compound & symmetry & system & measured & theory & remark & WF [eV] \\
\hline
CoFe & - & (010) slab, approximately 8 Å thick, {110} in cubic notation, with aluminum replacing the outermost iron & - & optB86b-vdW & - & 4.83 \\
tetragonal Ni$_2$TlSe$_2$ (101) & I4/mmm & slab thickness = 3.7 Å & - & DFT-r2SCAN & - & 4.55 \\
monoclinic IrPd$_3$ (010) & P2$_1$/m & slab thickness = 3.9 Å & - & DFT (LDA) & - & 5.42 \\
B2 RhAl (110) & - & slab thickness = 12.7 Å & - & optB86b-vdW & - & 5.07 \\
monoclinic HfNiGeSi (010) & P2$_1$/m & slab thickness = 7.3 Å & - & DFT-r2SCAN & - & 4.46 \\
FePd & R-3m & (11-20) surface, 5.4 Å film & - & DFT (LDA) & - & 4.54 \\
AuCu3-type ScIn$_3$ (111) & - & slab thickness = 7.7 Å & - & DFT-PBE & - & 4.02 \\
orthorhombic NbIrGe (010) & Pnma & slab thickness = 3.9 Å & - & revPBE & - & 4.48 \\
NbWS3Se & - & Cl substituting for Se in a sheet, 25% Cl & - & DFT (LDA) & doubtful & 6.01 \\
tetragonal Ni$_2$B (101) & I4/mcm & slab thickness = 8.1 Å & - & DFT-PBEsol & - & 4.96 \\
B2 NiAl (110) & Pm$\bar{3}$m & slab thickness = 22.3 Å & work function = 4.8 eV (single crystal, (110) face) & DFT-PBEsol & - & 4.85 \\
rhombohedral PdAu (11$\bar{2}$0) & R$\bar{3}$m & slab thickness = 7.0 Å & - & DFT-PBE & - & 4.88 \\
monoclinic HfTiSi$_4$ (001) & C2/m & slab thickness = 12.8 Å & - & DFT-r2SCAN & - & 4.77 \\
orthorhombic TiNiGe$_2$ (100) & Pmn2$_1$ & slab thickness = 5.8 Å & - & DFT (LDA) & - & 4.72 \\
sudburyite (PdSb) & P63/mmc & (11-20) surface, 4.1 Å film & - & optB88-vdW & - & 4.23 \\
L12 PdAu$_3$ (111) & - & slab thickness = 7.0 Å & - & DFT-PBE & - & 5.29 \\
orthorhombic CoPtNi (010) & Imm2 & slab thickness = 8.9 Å & - & DFT-PBE & - & 4.92 \\
monoclinic ZrTa$_2$C$_3$ (100) & P2$_1$/m & slab thickness = 16.6 Å & - & r2SCAN+D3(BJ)-ATM & - & 3.53 \\
Mo3ReS5Te3 & Cm & sheet, 2 layers & - & PBE+D3(BJ) & doubtful & 4.70 \\
zinc-blende TaC (110) & - & slab thickness = 10.2 Å & TaC (Fm-3m): work function = 3.93 eV (298 K) & DFT-r2SCAN & - & 4.05 \\
rhombohedral PtTe (11$\bar{2}$0) & R$\bar{3}$m & slab thickness = 7.9 Å & - & WC & - & 4.88 \\
Cu3Se2 & P-421m & (100) surface, 12.5 Å film & - & DFT-PBEsol & - & 5.48 \\
InAl5 & C2/m & (010) surface, 4.5 Å film & - & DFT (LDA) & - & 4.39 \\
orthorhombic TiPtSi (010) & Pnma & slab thickness = 5.7 Å & - & DFT-r2SCAN & - & 4.63 \\
TaN & - & (10-10) film, about 8 Å thick, with Zr for the outermost Ta & - & DFT-PBE & - & 3.45 \\
orthorhombic WP$_2$ (010) & Cmc2$_1$ & slab thickness = 5.5 Å & - & DFT (LDA) & - & 5.21 \\
WMoGeSi3 & Amm2 & (010) surface, 9.1 Å film & - & DFT-PBEsol & - & 4.38 \\
α-Ti & P63/mmc & (0001) surface, 11.5 Å film & work function = 4.45 eV (hcp, (0001) face) & DFT-PBEsol & - & 4.57 \\
orthorhombic W$_2$Si$_3$Ge (010) & Amm2 & slab thickness = 9.1 Å & - & DFT-PBEsol & - & 4.46 \\
orthorhombic Ta$_2$WMoSi$_8$ (010) & Cmm2 & slab thickness = 8.0 Å & - & DFT-r2SCAN & - & 4.36 \\
L10 NiFe (110) & - & slab thickness = 10.5 Å & - & DFT-PBEsol & - & 4.73 \\
trigonal ZrTi$_2$N$_3$ (10$\bar{1}$0) & P$\bar{3}$m1 & slab thickness = 8.0 Å & - & DFT-r2SCAN & - & 4.02 \\